GW (G0W0@PBE) predicts that MgZnO$_2$ (#123) (+2.4% biaxial strain in the (001) plane) has a computed lowest direct band-gap energy E$_{dir}$ of 4.279 eV. In experiments on MgZnO2 (alloy, P63mc), the band gap is 4.5 eV (film).

PET-OMat-S (machine-learned potential) gives MgPd (#221) (on the lattice of MgAu) a c$_{11}$ of 48.30 GPa, a c$_{12}$ of 55.65 GPa and a c$_{44}$ of 38.58 GPa.

PBEsol predicts that Li$_8$TeS$_3$ (#221) has a cell volume per atom of 16.8 A^3/atom.

PBEsol gives Li2CN2 (I4/mmm) (-3% biaxial strain in the (001) plane) an out-of-plane strain ε$_⊥$ for the (001) orientation of 1.841 %.